hybrid DFT (HSE06) predicts that wurtzite InSb(10-10) (d_slab = 8.0 Å) has an IP of 4.96 eV. As measured, InSb (F-43m) has an ionisation energy of 4.8 eV (sum of gap and electron affinity).

hybrid DFT (HSE06) gives H2Cd2O2BrCl(11-20) (No. 156) (d_slab = 5.5 Å) a computed E_gap of 4.19 eV.

DFT (LDA) gives Al3NAs2(100) (No. 119) (d_slab = 9.4 Å) (remark: doubtful: it includes the strain energy of another functional's geometry) an E_surf of 0.77 J/m^2.

DFT (PBE) predicts that NiS (No. 166) has an a-axis length of 3.352 Å and a lattice constant c of 8.224 Å.

MACE-MPA-0 (machine-learned potential) predicts that BaSrAlGa7 (No. 8) has a polycrystalline shear wave velocity of 2.171 km s⁻¹ and a Debye temperature from elastic wave velocities of 254.6 K.

DFT (PBE) predicts that Nb2CN(10-10) (No. 164) (d_slab = 7.8 Å) has a computed E_gap of 0.00 eV.

DFT (r2SCAN) gives an isolated sheet of 3R-NbSe2 (No. 160) (layer number N = 1) a density of states N(E) averaged over approximately EF ± 0.2 eV of 0.866 states/eV per atom.

DFT (PBEsol) gives InP(110) (d_slab = 6.2 Å) an IP of 5.21 eV. As measured, it has an ionisation energy of 5.69 eV ((110) face, photothreshold).

PBE+D3(BJ) gives AuInSn(0001) (No. 166) (d_slab = 15.3 Å) a work function of 4.06 eV.

DFT (LDA) predicts that the (11-20) surface of PbCdSSe (R3m) (4.0 Å film) has an E_surf of 0.27 J/m^2.

DFT (LDA) gives ilmenite CdSnO3(0001) (No. 148) (d_slab = 19.7 Å) a mean nearest-neighbour (NN) spacing of 2.069 Å, a slab thickness d between the centres of the outermost atoms of 17.70 Å and a shortest interatomic contact of 2.024 Å.

r2SCAN+D3(BJ) predicts that an isolated sheet of WSSe (No. 8) (3L) (remark: doubtful) has an IP of 5.17 eV.

DFT (PBEsol) predicts that C substituting for N (next to 4 In and 2 Y) in YIn3N4 (Pm-3m) (1 in 16) has a density of states N(E) averaged over approximately EF ± 0.4 eV of 0.269 states/eV per atom.

DFT (LDA) gives Ga3PAs2(010) (No. 44) (d_slab = 12.0 Å) an IP of 5.04 eV.

DFT (PBE) predicts that the (110) surface of LiPN2 (I-42d) (6.4 Å film) has a computed E_gap of 3.00 eV.

DFT (PBEsol) gives a film with its surfaces parallel to the (0001) planes of Ag (~12 Å thick) a density of states N(E) averaged over approximately EF ± 0.2 eV of 0.290 states/eV per atom.

rev-vdW-DF2 gives Sb substituting for Se (site 2 of 3) in Hf2TaSe6 (P-3m1) (1 in 24) (remark: doubtful) an energy of substitution of 1.58 eV.

r2SCAN+D3(BJ) gives an isolated sheet of MoReS4 (No. 9) (layer number N = 1) a density of states N(E) averaged over approximately EF ± 0.2 eV of 0.567 states/eV per atom.

PBE+D3 predicts that a sheet of BiSbTe3 (R3m) (2 layers) has a cleaving energy of 0.37 J/m^2.

DFT (PBEsol) gives MgO (Fm-3m) a computed E_gap of 4.44 eV. In experiments on it, the band gap is 7.8 eV.

DFT (PBE) gives GaN(10-10) (d_slab = 11.2 Å) an IP of 5.66 eV. Experimentally, GaN (P63mc) has an ionisation energy of 7.5 eV (p-type; sum of electron affinity and band gap).

DFT (PBEsol) predicts that a neutral Al vacancy (site 1 of 3) in GaAl3O6 (Cm) (30-atom cell, from the pure elements) (remark: doubtful: it includes the strain energy of another functional's geometry) has an energy of formation of 12.11 eV.

DFT (r2SCAN) gives the (10-10) surface of Ni2In3 (P-3m1) (3.8 Å film) a density of states N(E) averaged over approximately EF ± 0.2 eV of 0.862 states/eV per atom.

DFT (LDA) predicts that PdS (P42/mmc) has a computed E_gap of 0.00 eV. As measured, PdS (P42/m) has a band gap of 1.6 eV.